* orthorhombic Ti4Sr5BaO14 [Cmmm, orthorhombic]: HSE06 average volume per atom 13 Å³/atom
* tetragonal Ca3Sr2Ba [P4/mmm, tetragonal]: r2SCAN+SOC average volume per atom 51 Å³/atom
* orthorhombic ZnSr2P2 [Ibam, orthorhombic]: HSE06 average volume per atom 25 Å³/atom
* molybdenum: AM05 average volume per atom 15 Å³/atom [measured: volume 15.59 Å³/atom (diffraction)]
* SrPdAuSn2 [P4/nmm]: PBEsol average volume per atom 23 Å³/atom
* BaSrGe2N4 [I-4]: HSE06 average volume per atom 15 Å³/atom
* rhombohedral TbCsS2 [R-3m, rhombohedral]: r²SCAN average volume per atom 29 Å³/atom
* monoclinic AlIn2Mn3 [P2/m, monoclinic]: MACE-MPA-0 (machine-learned potential) average volume per atom 16 Å³/atom
* K2B4BiPO12 [P-1]: SevenNet-0 (machine-learned potential) average volume per atom 12 Å³/atom
* orthorhombic Co4FeMn3 [Pmm2, orthorhombic]: MACE-MPA-0 (machine-learned potential) average volume per atom 11 Å³/atom
* monoclinic Al2Nb3TaMo2C6 [Pm, monoclinic]: PET-MAD-S 1.6 (machine-learned potential) average volume per atom 12 Å³/atom
* ZrOTe [Cmc21]: r2SCAN+D3(BJ) average volume per atom 20 Å³/atom
* monoclinic PtHf2Se4Te2 [Cm, monoclinic]: HSE06+D3 average volume per atom 26 Å³/atom
* orthorhombic Al3Ni2CoZr2Hf [Amm2, orthorhombic]: HSE06 average volume per atom 16 Å³/atom
* tetragonal InY2La [I-4m2, tetragonal]: PBEsol average volume per atom 28 Å³/atom
* monoclinic ThBa2Li2S5 [C2/m, monoclinic]: PBEsol average volume per atom 24 Å³/atom
* tetragonal Al4AuRh5Fe2 [I4/mmm, tetragonal]: PBEsol average volume per atom 13 Å³/atom
* tetragonal In2Sb4O8BrCl [I4/mmm, tetragonal]: PBEsol average volume per atom 15 Å³/atom
* monoclinic TeSe2 [C2, monoclinic]: HSE06+D3 average volume per atom 30 Å³/atom
* hexagonal GaAuZr [P-6m2, hexagonal]: r2SCAN+SOC average volume per atom 18 Å³/atom
* orthorhombic SnMn3N [Cmcm, orthorhombic]: r²SCAN (remark: doubtful: it relaxed to a cell whose proportions differ from the given one's by over 8%) average volume per atom 14 Å³/atom
* monoclinic In2Pt2Sr [P21/m, monoclinic]: SevenNet-0 (machine-learned potential) average volume per atom 24 Å³/atom
* tetragonal NbTa2ZrN4 [P4mm, tetragonal]: PET-MAD-S 1.6 (machine-learned potential) average volume per atom 11 Å³/atom
* monoclinic Sn2PbCs2Te4 [C2/m, monoclinic]: HSE06 average volume per atom 41 Å³/atom